Simulation summary

compound	symmetry	case	theory	remark	result	observed
triclinic tetrathiafulvalene (C$_{6}$H$_{4}$S$_{4}$)	-	at 1 GPa	r2SCAN+D3(BJ)	-	volume 13.2 A^3/atom	C6H4S4 (P-1) at ambient pressure: volume 14.46 Å³/atom (100 K, diffraction)
isoferroplatinum (Pt$_{3}$Fe)	-	-	DFT-PBEsol	not the ground state	electronic density of states near the Fermi level (within about 0.2 eV) 1.201 states/eV per atom; ⟨v$_{F}$⟩ 3.058 10⁵ m/s; degree of spin polarisation around E$_{F}$ -42.82 %; maximum atom-resolved spin moment 3.197 μB	ordered moment 3.3 μB (for Fe)
AuBF$_{5}$	P4/n	-	rVV10	doubtful: the cell is unstable against strain in DFT	second-order elastic constant C$_{11}$ 24.17 GPa; second-order elastic constant C$_{12}$ 52.37 GPa; second-order elastic constant C$_{13}$ 5.93 GPa; second-order elastic constant C$_{33}$ 175.7 GPa; second-order elastic constant C$_{44}$ 3.28 GPa	-
Ni$_{5}$Ir	P$\bar{6}$2m	at 4 GPa	hybrid DFT (HSE06)	doubtful	volume 11.7 A^3/atom	-
TaWMo4RuIr	Pmm2	-	DFT (r2SCAN)	-	lattice parameter along the a axis 4.974 Å; b-axis length 4.977 Å; unit-cell edge length c 5.039 Å; ρ$_{calc}$ 13.87 g cm⁻³; mean nearest-neighbour distance 2.559 Å	-
Cu$_{5}$MnAs	P4/mmm	at 10 GPa	DFT (r2SCAN)	-	volume 12.7 A^3/atom	-
Sn$_{2}$PtTiS$_{8}$	P2/m	-	HSE06+D3(BJ)	-	calculated E$_{g}$^dir 1.297 eV	-
C2H6I5SeTa	Cmc21	-	PET-OMat-S+D3(BJ) (machine-learned potential)	without LO-TO splitting	ω$_{max}$(Γ) 3095 cm-1	-
Ba2ScBiHf2O9	Cmmm	-	DFT-PBEsol	doubtful	harmonic mean of the directional hole effective masses 1.578 m_e	-
Co$_{2}$AlTi	P4/mmm	-	DFT (r2SCAN)	-	second-order elastic constant C$_{12}$ 88.11 GPa; second-order elastic constant C$_{13}$ 119.7 GPa; second-order elastic constant C$_{33}$ 278.8 GPa; second-order elastic constant C$_{44}$ 123.3 GPa; maximum atom-resolved spin moment 0.864 μB; Poisson's ratio (Voigt–Reuss–Hill average) 0.244	Co2AlTi (Fm-3m): ordered moment 0.35 μB (for Co)
SiO$_{2}$	Ia$\bar{3}$d	+0.75% biaxial strain in the (111) plane	DFT (r2SCAN)	without LO-TO splitting	ω$_{max}$(Γ) 1215 cm-1	unstrained SiO2 (P42/mnm): highest zone-centre phonon 966.2 cm⁻¹ (Raman)
Hg$_{6}$La$_{2}$SiGe	Amm2	-	DFT (r2SCAN)	-	electronic density of states near the Fermi level (within about 0.2 eV) 0.300 states/eV per atom	-